DFT results

DFT-LDA run on MgTe (magnesium telluride) (space group No. 216) finished: cell volume per atom = 32 A^3/atom [measured: MgTe (P63mc): volume 32.42 Å³/atom (diffraction)]
DFT (PBEsol) run on Eu4Sb2O (space group No. 139) finished: a = 4.765 Å, c-axis length = 16.49 Å, theoretical density = 7.692 g cm⁻³, mean nearest-neighbour distance = 2.724 Å [measured: a = 4.919, c = 17.124 Å]